r²SCAN gives ScFe2 (Fd-3m) an atomic volume of 15 Å^3/atom. In the lab, ScFe2 (Fd-3m) shows a volume of 14.53 Å³/atom (diffraction).
r²SCAN predicts that Mn2Ti3 (I4/mmm) has an atomic volume of 14 Å^3/atom.